DFT results

1. rhombohedral Sb2TeSe2 [R-3m]: HSE06 theoretical energy gap 0.60 eV
2. tetragonal CoB2O4 [I-4]: PBE0 electronic band gap at the PBE0 level 5.80 eV
3. FeSb2 [Pnnm]: PBE magnetic moment 0.00 μB/atom
4. tetragonal PbBiO2Br [I4mm]: r²SCAN+rVV10 heat of formation -1.37 eV atom⁻¹
5. orthorhombic Ba2ScVO6 [Cmc21]: HSE06 theoretical Eg^dir 4.36 eV
6. monoclinic RbP2N3S [C2/m]: r²SCAN+rVV10 shear modulus μ 20 GPa, modulus of elasticity 51 GPa
7. TlGdSe2 [R-3m]: r²SCAN+rVV10 maximum local magnetic moment 6.99 μ_B, net magnetization 0.00 T, magnetic energy difference ΔE = E_other − EFM (lowest-energy other order) -3 meV per magnetic atom
8. cubic ArAl2F6 [Fd-3m]: PBE heat of formation -3.10 eV atom⁻¹
9. monoclinic Sr2FeMoO6 [P21/c]: r²SCAN+U magnetic moment 0.40 μB/atom; vs lab value: Sr2FeMoO6 (tetragonal, I4/m): saturation moment per atom = 0.35 μB
10. trigonal ScMgB [P-3m1]: r2SCAN D_calc 2.66 g/cm3, cohesive energy per atom 4.42 eV atom⁻¹, D(EF) 0.66 per eV per atom
11. monoclinic LiScSe2 [C2/m]: r²SCAN+D4 magnetic moment 0.00 μB/atom
12. triclinic Rb3RuO4 [P-1]: r2SCAN magnetic moment 0.00 μB/atom
13. trigonal BaMg2Bi2 [P-3m1]: PBE heat of formation -0.64 eV atom⁻¹
14. tetragonal YNpN2 [P4/nmm]: r2SCAN heat of formation -1.75 eV atom⁻¹
15. GaSe3S3Cl3 [C2/m]: r²SCAN+D4 average volume per atom 29.8 A^3/atom
16. tetragonal K2CrI4 [I4/mmm]: r2SCAN D_calc 3.47 g/cm3, E_compound − E_competing phases 41 meV atom⁻¹, cohesive energy per atom 2.66 eV atom⁻¹
17. beta-Mn2GeO4: r²SCAN+U average volume per atom 11.4 A^3/atom
18. rhombohedral Hg2TiI6 [R-3]: vdW-DF3-opt2 theoretical Eg^dir 0.72 eV
19. rhombohedral Co6Ni [R-3], transition: Curie: PBE force theorem, mean field mean-field TC from force-theorem exchange parameters 1593 K
20. trigonal Mg3Cd2O4(OH)2 [P-3m1]: r²SCAN+rVV10 magnetic moment 0.00 μB/atom
21. tetragonal BaMgMnN2 [P4/nmm]: r2SCAN magnetic moment 0.00 μB/atom
22. rock-salt SnTe [Fm-3m]: HSEsol average volume per atom 31.0 A^3/atom; vs lab value: volume = 31.55 Å³/atom (diffraction)
23. YAg4Si2 [Cmmm]: r2SCAN shear modulus μ 41.9 GPa, modulus of elasticity 111 GPa
24. tetragonal CsCuF4 [I4/mcm]: PBE average volume per atom 21.6 A^3/atom